{"formula": "CoFe₂Pd", "sg": "P4/mmm, tetragonal", "xc": "DFT-PBE", "magnetic moment [μB/atom]": 1.95}
{"formula": "TiPdSi2", "sg": "P21/m", "case": "(010) surface, 3.5 Å film", "xc": "DFT (LDA)", "density of states within about 0.2 eV of the Fermi level [states/eV per atom]": 0.832}
{"formula": "YAlO3", "sg": "Pnma", "case": "(100) surface, 10.7 Å film", "xc": "DFT-PBEsol", "ionization potential [eV]": 6.34}
{"formula": "CsRbPtI6", "sg": "F-43m", "xc": "SevenNet-0+D3(BJ) (machine-learned potential)", "shear modulus (Hill average) [GPa]": 4.01, "Young's modulus (Hill average) [GPa]": 10.92, "highest zone-centre vibration of the computed cell [cm⁻¹]": 145.3, "energy of mixing from Rb2PtI6 and Cs2PtI6 in the Fm-3m structure [meV/atom]": 0.742, "Poisson's ratio (Hill average)": 0.361, "longitudinal speed of sound in a polycrystal [km/s]": 1.827}
{"formula": "ordered Cs₀.₅Rb₀.₅ (010)", "sg": "P2₁/m, monoclinic", "case": "21.0 Å slab", "xc": "DFT-PBEsol", "surface energy [J/m2]": 0.08}
{"formula": "CCs₂GeS", "sg": "P6̄m2, hexagonal", "xc": "MACE-MPA-0 (machine-learned potential)", "formation energy [eV/atom]": 0.40}
{"formula": "CdMnTe₂ (112̄0)", "sg": "P3m1, trigonal", "case": "9.0 Å slab", "xc": "DFT-r2SCAN", "remark": "not the ground state; doubtful: it includes the strain energy of another functional's geometry", "surface energy [J/m2]": 0.29}
{"formula": "PbHg2SeTe2", "sg": "Cm", "xc": "DFT-r2SCAN", "mean distance from Hg to its 4 nearest neighbours [Å]": 2.874}
{"formula": "AlGaIn₂O₆", "sg": "R3, rhombohedral", "case": "neutral Li interstitial defect (Liᵢ), 40-site supercell", "xc": "DFT-PBE", "largest shift of a host atom [Å]": 0.388}
{"formula": "Mg2Zn2SiGeO8", "sg": "Cm", "xc": "SCAN", "remark": "doubtful: it includes the strain energy of another functional's geometry", "formation energy [eV/atom]": -2.37}
{"formula": "L10 PdPt (110)", "case": "13.6 Å slab", "xc": "PET-OMat-S (machine-learned potential)", "surface energy [J/m2]": 1.75}
{"formula": "B2 NiAl", "sg": "Pm-3m", "case": "(110) surface, 14.2 Å film", "xc": "DFT-PBE", "density of states within about 0.2 eV of the Fermi level [states/eV per atom]": 0.504}
{"formula": "ordered Zr₀.₅Ti₀.₅O₂", "sg": "C2/m, monoclinic", "case": "vanadium replacing Ti, 1 of 6 replaced", "xc": "DFT-r2SCAN", "net spin moment of the cell [μB]": 1}
{"formula": "alpha-N₄Si₃", "sg": "P31c, trigonal", "case": "C replacing N (C_N) (site 2 of 4), 1 of 16 replaced", "xc": "DFT (LDA)", "remark": "doubtful", "net spin moment of the cell [μB]": 0.500, "largest spin moment on one atom [μB]": 0.184}
{"formula": "S₄SeTeZn₆", "sg": "R3, rhombohedral", "xc": "DFT-PBEsol", "volume [Å³/atom]": 21.0}
{"formula": "α-C₂N₃Rb", "case": "neutral Rb vacancy (V_Rb), 24-site supercell", "xc": "DFT-PBEsol", "net spin moment of the cell [μB]": 0.999, "largest spin moment on one atom [μB]": 0.086}
{"formula": "As₂GaIn₃Sb₂", "sg": "Pm, monoclinic", "case": "Sn replacing Sb (Sn_Sb) (4-fold site), doped with 12.5% tin", "xc": "PBE+D3(BJ)", "density of states within about 0.4 eV of the Fermi level [states/eV per atom]": 0.391}
{"formula": "Bi₂I₂SSe", "sg": "Pmc2₁, orthorhombic", "xc": "DFT (LDA)", "bulk modulus [GPa]": 26}
{"formula": "Ag₃Au₅", "sg": "I4/mmm, tetragonal", "case": "neutral Au vacancy (V_Au) (next to 4 Ag and 8 Au), supercell size: 32 atoms, chemical potential limit: Au-rich", "xc": "SevenNet-0 (machine-learned potential)", "formation energy [eV]": 0.60}
{"formula": "ThGe2", "sg": "Cmcm", "case": "(001) surface, 9.9 Å film", "xc": "DFT-r2SCAN", "surface energy [J/m2]": 1.05}
{"formula": "ordered Cd₀.₅Zn₀.₅Te (112̄0)", "sg": "R3m, rhombohedral", "case": "4.4 Å slab", "xc": "PET-MAD-S 1.6 (machine-learned potential)", "surface energy [J/m2]": 0.25}
{"formula": "AlInNSb", "sg": "P3m1, trigonal", "xc": "DFT-PBE", "density of states within about 0.2 eV of the Fermi level [states/eV per atom]": 0.229}
{"formula": "cubic CTi", "case": "Mn replacing Ti (Mn_Ti), 1 of 16 replaced", "xc": "DFT-PBEsol", "density of states within about 0.4 eV of the Fermi level [states/eV per atom]": 0.190, "spin polarisation near the Fermi level [%]": 5.72, "net spin moment of the cell [μB]": 2.429, "largest spin moment on one atom [μB]": 1.960}
{"formula": "1T-TiTe2", "sg": "P-3m1", "case": "sheet, 2 layers", "experimental value": "TiTe2 (1T-CdI2 type, P-3m1): work function 5.5 eV ((001) face, very-low-energy electron diffraction)", "xc": "PBEsol+D3(BJ)-ATM", "work function [eV]": 4.82}
{"formula": "C₂SnZr", "sg": "P4̄m2, tetragonal", "xc": "DFT-HSE06", "computed band gap [eV]": 1.21}
{"formula": "CaI2", "sg": "Pnnm", "case": "(001) surface, 11.4 Å film", "xc": "DFT-r2SCAN", "ionization potential [eV]": 6.26}
{"formula": "ordered WGe₀.₅Si₁.₅ (010)", "sg": "Amm2, orthorhombic", "case": "6.9 Å slab", "xc": "SevenNet-l3i5 (machine-learned potential)", "surface energy [J/m2]": 1.63}
{"formula": "BiSbTe₃", "sg": "P2₁/m, monoclinic", "case": "two-dimensional structure, 1 monolayer", "xc": "PBE+D3(BJ)", "cleavage energy [J/m2]": 0.47}
{"formula": "In3GaSe3S", "sg": "Cm", "case": "sheet, 1 layer", "xc": "r2SCAN+D4", "remark": "doubtful", "ionization potential [eV]": 6.24}
{"formula": "face-centered cubic Co", "experimental value": "volume 11.13 Å³/atom (291 K, diffraction)", "xc": "DFT-r2SCAN", "volume [Å³/atom]": 10.8}
{"formula": "ClNZr", "sg": "R3̄m, rhombohedral", "experimental value": "smallest direct gap 3.4 eV (at an unstated temperature, by optical absorption)", "xc": "DFT-PBEsol", "computed smallest direct gap [eV]": 2.094}
{"formula": "ordered Sn₀.₂₅Si₀.₇₅O₂", "sg": "P2, monoclinic", "xc": "DFT-PBEsol", "shear modulus (Hill average) [GPa]": 151.2, "Young's modulus (Hill average) [GPa]": 382.7, "highest zone-centre vibration of the computed cell [cm⁻¹]": 860.5, "energy of mixing from SnO2 and SiO2 in the Pbcn structure [meV/atom]": 76.87, "Poisson's ratio (Hill average)": 0.266, "longitudinal speed of sound in a polycrystal [km/s]": 9.483}